Simulation summary

* In5PAs4 (space group R3m): r²SCAN (remark: doubtful: it includes the strain energy of another functional's geometry) heat of formation -0.39 eV per atom
* In3ScO6 (space group R-3), R-3 order with 50% unlike pairs: GGA-PBE (remark: doubtful) hole effective mass mh* harmonically averaged over directions 2.068 mₑ
* wurtzite AlN, shear strain of +1.5% between the [0001] and [11̄00] directions: AM05 calculated smallest direct gap 4.223 eV [measured: unstrained AlN (wurtzite, P63mc): band gap 6.28 eV (300 K)]
* 4H-SZn, initial space group P63mc, form 2: PW91 (remark: doubtful: it includes the strain energy of another functional's geometry) energy relative to the P63mc (form 1) phase 1.94 meV per atom
* hausmannite (Mn₃O₄), uniaxial strain ∥ [001]: -1.5%: GGA-PBE (remark: not the ground state) largest on-site spin moment 4.337 Bohr magnetons, ΔE vs. the undeformed cell 0.809 meV per atom, σ_uniaxial (tensile > 0) -1.311 GPa [measured: Mn3O4 (I41/amd): ordered moment 4.2 μB (give or take 0.1, for Mn²⁺ on the tetrahedral site, the largest, at 10 K, by neutron diffraction, on a powder of the natural mineral)]
* CuZr (space group Pm-3m), +1.5% biaxial strain in the (111) plane: GGA-PBE mean atomic volume 17.8 A^3/atom
* AsSb₃ (space group No. 166), (0001) plane strained biaxially by +1.5%: PET-OMAD-S (machine-learned potential) mean atomic volume 28.1 A^3/atom
* Si (space group Ia-3), -1% biaxial strain in the (001) plane: EDIP (force field) (remark: without LO-TO splitting) top zone-centre optical mode 558 cm-1 [measured: unstrained Si (Fd-3m): highest zone-centre phonon 520 cm⁻¹ (Raman scattering)]
* Al₄AsSb₃ (space group No. 160), (0001) plane strained biaxially by +3%: GGA-PBEsol (remark: doubtful: the gap is so narrow that the bands may be inverted) electron effective mass m* 0.10 mₑ
* ClCu₂I (space group No. 156): rSCAN calculated smallest direct gap 1.033 eV
* Se₂Sn (space group No. 136): PBE+D3(BJ) mean atomic volume 27.6 A^3/atom [measured: Se2Sn (P-3m1): volume 25.64 Å³/atom (diffraction)]
* InYAl2N4 (space group Pm): mBJ calculated smallest direct gap 2.638 eV
* SnS, sheet: GGA-PBEsol (remark: doubtful) length of lattice vector b 4.096 angstrom
* AlNbO₄ (space group No. 88): HSE06@PBE calculated band-gap energy 5.00 eV
* BrCs₂I (space group No. 123), (001) plane strained biaxially by -1.5%: GGA-PBE static dielectric constant 9.0
* Al₃Co₂Ni₂ (space group No. 166): r²SCAN electronic density of states near the Fermi level (within about 0.2 eV) 0.771 states/eV per atom, spin polarization near the Fermi level -53.12 %, largest on-site spin moment 1.630 Bohr magnetons
* AlGa₂InO₆ (space group No. 8), under uniaxial strain of +2% in the [001] direction, other dimensions fixed: GGA-PBE calculated band-gap energy 1.86 eV
* S₃Sb₄Se₃ (space group No. 6): r²SCAN calculated smallest direct gap 1.196 eV [measured: S3Sb4Se3 (alloy, Pnma): band gap 1.33 eV (nanostructure, optical absorption)]
* Cu2HgSiTe4 (space group Ama2): PET-OMat-S+D3(BJ) (machine-learned potential) heat of formation -0.01 eV per atom
* GeSi₅W₃ (space group No. 42), uniaxial strain ∥ [001]: -1%: WC (remark: doubtful) electronic density of states near the Fermi level (within about 0.2 eV) 0.089 states/eV per atom
* GaO₇ScSi₂ (space group No. 5): r²SCAN hole effective mass mh* harmonically averaged over directions 2.160 mₑ, arithmetic mean of the Voigt and Reuss shear moduli 77.69 GPa, modulus of elasticity (Hill average) 203.6 GPa, Poisson's ratio from the Hill-averaged bulk and shear moduli 0.310, polycrystalline longitudinal sound velocity 8.466 km s⁻¹
* CsPbSnBr5 (space group Fmmm): LDA electron effective mass m* 0.42 mₑ
* AlGa₃N₄ (space group No. 8): r²SCAN average Ga-site bond length (4 nearest neighbors) 1.948 angstrom
* TiF2 (space group Fm-3m): GGA-PBE magnetic moment per atom 0.67 μB/atom
* OsTa₂W (space group No. 225): LDA mean atomic volume 15.8 A^3/atom
* purple plague (AuAl2) (space group Fm-3m): GGA-PBEsol electronic density of states near the Fermi level (within about 0.2 eV) 0.301 states/eV per atom, Fermi velocity averaged over the Fermi surface 10.96 10⁵ m/s, arithmetic mean of the Voigt and Reuss shear moduli 41.95 GPa, modulus of elasticity (Hill average) 112.3 GPa, stiffness matrix element C11 154.7 GPa, stiffness matrix element C12 95.81 GPa
* HfSe₈Ti₂Zr (space group No. 25): GGA-PBEsol calculated density 5.570 g cm⁻³, mean NN distance 2.527 angstrom, lattice parameter along the a axis 3.614 angstrom, length of lattice vector b 5.200 angstrom, unit-cell parameter c 15.82 angstrom, average Se-site bond length (2 nearest neighbors) 2.554 angstrom
* Ge₃Si₃Sn₂ (space group No. 8), uniaxial strain ∥ [100]: +1%: MACE-MPA-0 (machine-learned potential) ΔE vs. the undeformed cell 0.739 meV per atom, σ_uniaxial (tensile > 0) 0.954 GPa
* Al₄Ba (space group No. 139): r²SCAN electronic density of states near the Fermi level (within about 0.2 eV) 0.255 states/eV per atom, m.p. 1334 K [measured: melting point 1370 K]
* SSe₃Sn₂, two-dimensional crystal: HSE06@PBE (remark: doubtful) conduction band minimum below the vacuum level 4.98 eV
* cristobalite-type BAsO4 (space group I-4): GGA-PBEsol B0 52 GPa [measured: bulk modulus 49 GPa (powder, high-pressure X-ray diffraction)]
* CoCu₃ (space group No. 166): MACE-MPA-0 (machine-learned potential) stiffness matrix element C44 45.11 GPa, Poisson's ratio from the Hill-averaged bulk and shear moduli 0.325, polycrystalline longitudinal sound velocity 4.897 km s⁻¹, vt (polycrystal) 2.491 km s⁻¹, elastic-constant Debye temperature TD 366.3 K